DD-r2SCANH with spin-orbit coupling run on monoclinic GeP finished: computed electronic band gap = 1.11 eV; vs expt.: band gap 0.9 eV
r2SCAN+rVV10 run on La₅Te₄I (space group I4/m, tetragonal) finished: mass per unit volume = 6.56 g cm⁻³, energy relative to the most stable decomposition products = 27 meV per atom, cohesive energy = 4.97 eV atom⁻¹, density of states at the Fermi energy = 0.68 per eV per atom
r2SCAN run on Hf6CoGa2 (space group P-62m), (11-20) surface, no spin finished: surface formation energy = 1.90 J m⁻²
r2SCAN run on Y₄PtO₄(PO₄)₃ (space group P1, triclinic) (remark: the magnetic order is undecided) finished: maximum local magnetic moment = 0.38 μ_B, volume magnetization μ_0M = 0.04 T, energy change from FM to the most stable non-FM ordering = -1 meV per magnetic atom
r2SCAN run on alpha-LiGaO₂ finished: ΔH_f = -2.18 eV atom⁻¹
r2SCAN+rVV10 run on LaIn₇Se₂₀ (100) (space group Cm, monoclinic) finished: surface formation energy = 0.19 J m⁻²
r2SCAN run on Y₂Mo₃Ge₄ (space group Pnma, orthorhombic) finished: computed electronic band gap = 0.00 eV
r2SCAN run on V15AsP64 (space group C2) finished: average volume per atom = 16.7 A^3/atom
r2SCAN run on Sn₂Ge₂O₇ (space group C2, monoclinic) finished: computed electronic band gap = 2.11 eV
r2SCAN+rVV10 run on Pb₂CdO₂I₂ (space group C2/m, monoclinic) finished: rigidity modulus = 17 GPa, Young's modulus = 43 GPa
r2SCAN+rVV10 run on In₂AlP₃ (space group Imm2, orthorhombic) finished: mass per unit volume = 4.10 g cm⁻³, energy relative to the most stable decomposition products = 6 meV per atom, cohesive energy = 3.76 eV atom⁻¹
r2SCAN run on Na₂Sc₃Te₆ (001) (space group C2/m, monoclinic) finished: surface formation energy = 0.26 J m⁻²
r2SCAN+DMFT at 600 K with a fixed double counting, paramagnetic run on FeCo₁₀B₃ (space group Fm3̄m, cubic), double counting: fixed, kelvin: 600 finished: computed paramagnetic-phase band gap from dynamical mean-field theory = 0.0 eV, largest dynamically screened local magnetic moment along a single axis in the paramagnetic phase (DMFT) = 2.36 μ_B, largest single-axis instantaneous local moment from dynamical mean-field theory = 2.69 μ_B
HSE06 run on Ba₃Lu₄O₉ (space group R3, rhombohedral) finished: computed E_g^dir = 5.07 eV, mass per unit volume = 8.03 g cm⁻³, energy relative to the most stable decomposition products = -9 meV per atom; vs expt.: band gap 5.64 eV (powder, diffuse reflectance)
r2SCAN run on KCuHfS₃ (space group Cmcm, orthorhombic) finished: bulk modulus B = 45 GPa
r2SCAN+rVV10 run on La₂(CN₂)NCl (space group Cmmm, orthorhombic) finished: average volume per atom = 18.0 A^3/atom; vs expt.: volume 18.23 Å³/atom (293 K, diffraction)